Q: What does r2SCAN+SOC give for Bi substituting for Sc in zircon-type ScVO4 (I41/amd) (1 in 6)?
A: The computed largest gap near EF is 2.304 eV and the computed energy gap between occupied and unoccupied states is 2.304 eV.
When undoped ScVO4 (I41/amd) is measured, the optical gap is 3.49 eV (77 K, lowest band of the luminescence excitation spectrum).

Task: estimate the PBEsol result for the Heᵢ[0] defect in cubic Li₉NS₃ (#221) (relative to the pure elements, supercell of 52 atoms).
Answer: formation energy E_f 0.77 eV